Formula & Space group & Case & Theory & Remark & Calculated direct gap E$_{g}$,dir [eV] & experimental value \\
\hline
KYF4 & R-3m & +4.5% shear strain between [0001] and [1-100] & HSE06@PBE & - & 9.215 & - \\
Pb$_{2}$STe & P3m1 & - & PBE0 & - & 1.107 & - \\
boron monophosphide & P$\bar{6}$m2 & - & optB88-vdW & - & 0.871 & BP (F-43m): smallest direct gap 4.25 eV (film, photo- and electroreflectance) \\
MgZn$_{3}$O$_{4}$ & Cm & - & HSE06+D3(BJ) & - & 2.941 & MgZn3O4 (alloy, P63mc): band gap 3.83 eV (film, optical absorption) \\
M'-type yttrium orthotantalate & - & +2.4% biaxial strain in the (010) plane & HSE06@PBE & - & 6.296 & unstrained YTaO4 (C2/c): band gap 5.0 eV (transmittance) \\
calcium titanium trioxide & R3m & - & GW (G0W0 from PBE) & - & 4.651 & CaTiO3 (orthorhombic perovskite, Pnma): smallest direct gap 3.5 eV (Gamma-Gamma, approximate) \\
Mo2S2SeTe & P3m1 & +2% uniaxial strain along [11-20], other dimensions held & LDA & - & 0.452 & - \\
Mg$_{2}$CdO$_{3}$ & Immm & - & PBE & - & 2.388 & - \\
Cd$_{3}$Se$_{2}$Te & Cmc2$_{1}$ & +2% biaxial strain in the (010) plane, other dimensions held & HSE06@PBE & - & 0.967 & - \\
Ga$_{2}$Al$_{3}$P$_{2}$As$_{3}$ & Cm & - & PBE & - & 1.769 & - \\
Hf2TiO6 & P-3m1 & - & PBEsol & - & 1.987 & - \\
germanium(II) sulfide & R3m & -0.75% biaxial strain in the (0001) plane & GW (G0W0 from PBE) & doubtful: the step to a band edge, which was taken from another method's bands, may not hold here & 0.295 & unstrained GeS (Pnma): smallest direct gap 1.59 eV (single crystal, 295 K, photoreflectance) \\
Al$_{8}$Se$_{5}$S$_{3}$ & Pm & +2.4% biaxial strain in the (001) plane, other dimensions held & HSE06@PBE & - & 1.830 & - \\
CsNaPb$_{2}$Br$_{6}$ & P4/mmm & at 3 GPa & HSEsol & - & 1.917 & - \\
Ga$_{2}$Al$_{2}$AsP$_{3}$ & Fmm2 & +2% uniaxial strain along [010], other dimensions held & GW (G0W0 from PBE) & - & 2.001 & - \\
zinc-blende AlP & F-43m & +0.5% biaxial strain in the (110) plane & GW (G0W0 from PBE) & - & 4.011 & unstrained AlP (zincblende, F-43m): smallest direct gap 3.62 eV (298 K) \\